Within the study of a defect (r2SCAN+rVV10, against HSE06's band edges), an indium substitutional on tin (In_Sn) in monoclinic SnRhBr5 (P2_1) is found to have a ΔHf of the defect at EF = E_VBM + Eg/2 in its most favorable growth limit of 1.30 eV.

Within r2SCAN, cubic Ag3Ge5P6 (I-43m) is found to have a calculated smallest valence-to-conduction band separation at the same k-point of 0.73 eV. In the lab, it shows a band gap of 0.76 eV (single crystal, p-type).

trigonal Nb9C6Sb2 (P-31m) was studied in r2SCAN, where its atomic volume equals 14.8 Å^3/atom.

The (31-1) surface of Mo2Tc2C3 (C2/m) was studied in r2SCAN, where its work function Φ equals 4.33 eV.

Within r2SCAN, tetragonal Al44MgNdSi14 (P4/m) is found to have an atomic volume of 15.9 Å^3/atom.

FrRbS (R-3m) was studied in rev-vdW-DF2, where its crystal density equals 4.42 g/cm3 and its E_compound − E_competing phases equals 40 meV atom⁻¹.

Within r2SCAN+rVV10, PKU-5 (Al4B6O15) is found to have a formation energy from the elements of -2.92 eV/atom.

Within r2SCAN, CaC2-III (C2/m) is found to have an atomic volume of 16.1 Å^3/atom. In the lab, CaC2 (P-1) shows a volume of 16.32 Å³/atom (diffraction).

A neutral oxygen-site vacancy (V_O) in rhombohedral Nb3BiAg3Na9O16 (R3m) (O-rich) was studied in r2SCANh, where its ΔEf equals 2.07 eV.

Within r2SCAN, tetragonal ordered Mg0.5Hg0.5SiN2(101) surface (I-4) (remark: may be polar) is found to have a surface energy of 2.13 J m⁻².

antifluorite Mg2Ge (Fm-3m) was studied in SCAN, where its crystal density equals 3.16 g/cm3. When it is measured, the density is 3.091 g/cm³ (CaF2 type, X-ray).

tetragonal MnLaSi (P4/nmm) was studied in HSE06, where its crystal density equals 5.40 g/cm3 and its E_compound − E_competing phases equals -42 meV atom⁻¹.